Simulation summary

8H-SiC [P63mc] by evGW0@r²SCAN => strong-absorption onset (α = 10 μm⁻¹) 5.627 eV, power reflection coefficient at 589 nm 19.05 %, refractive index n (λ = 589 nm) 2.549, extinction coefficient κ (λ = 589 nm) 0.000, refractive index n (λ = 193 nm) 3.721, extinction coefficient κ (λ = 193 nm) 0.573 [lab value: SiC (hexagonal, P63mc): refractive index 2.68 (single crystal, at 495.9 nm, 298 K)]
PtPd2Au [P4/mmm] by r²SCAN+SOC => volume per atom 15.6 A^3/atom
rhombohedral Bi3AsS2Te4 [R3m] by r2SCAN => conduction-band effective mass 0.22 m_0
monoclinic SnGe5Se5Te [P2/m], P = 2 GPa by PBEsol => volume per atom 22.3 A^3/atom
monoclinic Fe2Mn [C2/m], ε_[010] = +3%, uniaxial by r2SCAN => DOS within ~0.4 eV of EF 0.912 states/eV per atom, maximum local spin moment 2.329 Bohr magnetons
tetragonal ZrO2 [P42/nmc], shear strain of +2.25% between the [100] and [001] directions by HSE06 => conduction-band effective mass 0.79 m_0
orthorhombic CoNiAl2 [Pmma], in the RhNiAl2 lattice by LDA => DOS within ~0.2 eV of EF 0.632 states/eV per atom
orthorhombic W6CoPtNi4 [Amm2], biaxially strained by -1.5% in the (100) plane by OFR2 => volume per atom 13.1 A^3/atom
orthorhombic Fe5Ge2 [Ibam], (001)-plane biaxial strain: +2%, cell clamped out of plane by PBEsol => calculated band gap Eg 0.00 eV
tetragonal AuGaSe2 [P42/m] by LDA (remark: doubtful: it relaxed to a cell whose proportions differ from the given one's by over 8%) => formation energy -0.26 eV atom⁻¹
Mg2Ru2Ga3 [C2/m] by r2SCAN => DOS within ~0.2 eV of EF 0.444 states/eV per atom
monoclinic Cs2Cu2HfSe4 [C2] by r2SCAN (remark: doubtful: the gap is so narrow that the bands may be inverted) => conduction-band effective mass 1.80 m_0
triclinic C16H8N2 [P-1] by HSE06+D3 => volume per atom 10.5 A^3/atom [lab value: volume 10.40 Å³/atom (293 K, diffraction)]
tetragonal Co4ZnGa3 [P4/mmm] by r2SCAN => formation energy -0.13 eV atom⁻¹
rhombohedral Cs3RhCl6 [R-3] by optB88-vdW (remark: doubtful) => hole effective mass (harmonic mean over directions) 5.990 m_0
CO2 [C2/m] by SevenNet-0 (machine-learned potential) => volume per atom 10.5 A^3/atom [lab value: CO2 (Pa-3): volume 14.82 Å³/atom (150 K, diffraction)]
tetragonal AuCu2AsSe4 [P-42m] by r2SCAN => formation energy 0.05 eV atom⁻¹
monoclinic Pb3Be3S2Se4 [Cm], ε_[010] = +0.75%, uniaxial by HSE06 (remark: doubtful: the k-mesh, or the interpolation on it, may be too coarse) => power reflection coefficient at 589 nm 27.07 %, refractive index n (λ = 589 nm) 3.163, extinction coefficient κ (λ = 589 nm) 0.125
trigonal Ga3AlSe2S2 [P3m1], ε_[1-100] = -1.2%, uniaxial by HSE06+D3 => conduction-band effective mass 0.52 m_0
rhombohedral Ba6Ni5O15 [R32], biaxially strained by +2% in the (10-10) plane by r2SCAN => volume per atom 14.3 A^3/atom
cubic RuCuZn2 [Pm-3m] by PBEsol+DMFT => calculated band gap Eg 0.00 eV
monoclinic AuZrPO5 [C2/c] by MACE-MPA-0 (machine-learned potential) => wavenumber of the lowest-lying optical phonon at the Brillouin zone centre (negative if imaginary) -162.9 cm^-1
tetragonal Ba2IrO4 [I4/mmm], biaxially strained by -2% in the (001) plane by MN15-L => DOS within ~0.2 eV of EF 0.470 states/eV per atom
orthorhombic Cu3AsS4 [Pmn21] by rMS-RPBEl (remark: doubtful: it includes the strain energy of another functional's geometry) => formation energy -0.07 eV atom⁻¹ [lab value: formation enthalpy -172.2 kJ/mol (powder, 298 K, EMF)]
NiAuIn3 [P2/m] by MACE-MPA-0 (machine-learned potential) => volume per atom 20.8 A^3/atom
monoclinic PbGe4S2Te3 [Cm] by HSE06 (remark: doubtful: it includes the strain energy of another functional's geometry) => formation energy -0.12 eV atom⁻¹
orthorhombic Cu2GaAlS4 [Fmm2] by HSE06 => a-axis lattice constant 7.432 Å, b lattice parameter 7.428 Å, lattice parameter c 10.85 Å, theoretical density 3.905 g/cm^3, average nearest-neighbor distance ⟨dNN⟩ 2.286 Å
CdBi2S4 [R-3m] by HSE06+D3 => calculated direct gap Eg,dir 1.673 eV
Ga2Si2O7 [C2/m] by PBEsol => calculated band gap Eg 3.65 eV
LaBi2 [Cmmm] by HSE06 => DOS within ~0.2 eV of EF 0.384 states/eV per atom
SrPb2SnTe3S [Pm] by LAK => calculated band gap Eg 0.98 eV
monoclinic Co3Ru7 [C2/m] by PBEsol => theoretical density 11.85 g/cm^3, average nearest-neighbor distance ⟨dNN⟩ 2.570 Å, a-axis lattice constant 13.26 Å, b lattice parameter 3.669 Å, lattice parameter c 5.200 Å, conventional unit-cell parameter β 101.3 deg